DFT results

PBEsol run on AgAlTe2 (I-42d), +0.8% biaxial strain in the (110) plane finished: volume = 30.1 Å³ per atom [lab value: unstrained AgAlTe2 (I-42d): volume 29.31 Å³/atom (diffraction)]
r²SCAN run on ZrMnAg₂Se₄ (Fmm2) finished: volume = 27.0 Å³ per atom
r²SCAN run on Pd4ZnGaP (P4/mmm) finished: volume = 14.7 Å³ per atom
r²SCAN+rVV10 run on AlB₂N₃ (Cm) finished: volume = 8.6 Å³ per atom